We ran PBEsol on B2 ZrRu (No. 221) (under an applied pressure of 2 GPa) and found that its lattice parameter a is 3.222 Å, its mass per unit volume is 9.548 g/cm3, its nearest-neighbor distance averaged over all atoms is 2.790 Å, its shortest Ru–neighbor distance in the first coordination shell is 2.790 Å, its maximum first-shell Ru–neighbour separation r_max is 2.790 Å and its ΔV/V is -0.969 %. In the lab, ZrRu (Pm-3m) at ambient pressure shows a = 3.253 Å (diffraction).
When SnPtS2Se2 (No. 156) is calculated with rev-vdW-DF2, the lattice parameter a is 3.723 Å, the unit-cell parameter c is 11.01 Å, the mass per unit volume is 6.733 g/cm3 and the nearest-neighbor distance averaged over all atoms is 2.558 Å.
When HfNbN2 (Cm) is calculated with r²SCAN, the lattice parameter a is 16.36 Å, the cell length b is 3.142 Å, the unit-cell parameter c is 5.505 Å, the mass per unit volume is 11.14 g/cm3, the nearest-neighbor distance averaged over all atoms is 2.205 Å and the β (conventional cell) is 108.8 °.
When HgZnSTe (No. 160) is calculated with PBE, the lattice parameter a is 4.309 Å, the unit-cell parameter c is 20.91 Å, the mass per unit volume is 6.306 g/cm3, the nearest-neighbor distance averaged over all atoms is 2.491 Å, the shortest Te–neighbor distance in the first coordination shell is 2.654 Å and the maximum first-shell Te–neighbour separation r_max is 2.831 Å.
We ran PBEsol on Pd (Fm-3m) (+0.5% uniaxial strain along [111]) and found that its lattice parameter a is 3.879 Å, its mass per unit volume is 12.11 g/cm3, its nearest-neighbor distance averaged over all atoms is 2.737 Å, its shortest Pd–neighbor distance in the first coordination shell is 2.737 Å, its maximum first-shell Pd–neighbour separation r_max is 2.749 Å and its average transverse strain is -0.164 %. When unstrained Pd (Fm-3m) is measured, the density is 12 g/cm³ (at STP). When unstrained Pd (fcc, Fm-3m) is measured, a = 3.9 Å (X-ray diffraction).
We ran PBE on a sheet of ScBiSb2Se2Te4 and found that its lattice parameter a is 4.189 Å, its cell length b is 7.402 Å, its nearest-neighbor distance averaged over all atoms is 2.852 Å, its vertical height h between the lowest and highest atoms is 7.146 Å, its shortest Se–neighbor distance in the first coordination shell is 2.708 Å and its maximum first-shell Se–neighbour separation r_max is 3.365 Å.
When Pb2CoTeO6 (No. 14) is calculated with PBE+U, the lattice parameter a is 5.773 Å, the cell length b is 5.727 Å, the unit-cell parameter c is 9.904 Å and the β (conventional cell) is 125.5 °. Measurements on it find a = 5.715 Å (5 K, neutron powder diffraction, on the paper's own axes).
When P-Ti3AlC (under an applied pressure of 4 GPa) is calculated with PBEsol, the lattice parameter a is 4.109 Å, the mass per unit volume is 4.371 g/cm3, the nearest-neighbor distance averaged over all atoms is 2.225 Å, the shortest C–neighbor distance in the first coordination shell is 2.054 Å, the maximum first-shell C–neighbour separation r_max is 2.054 Å and the ΔV/V is -2.320 %. In the lab, Ti3AlC (perovskite, Pm-3m) at ambient pressure shows a = 4.16 Å.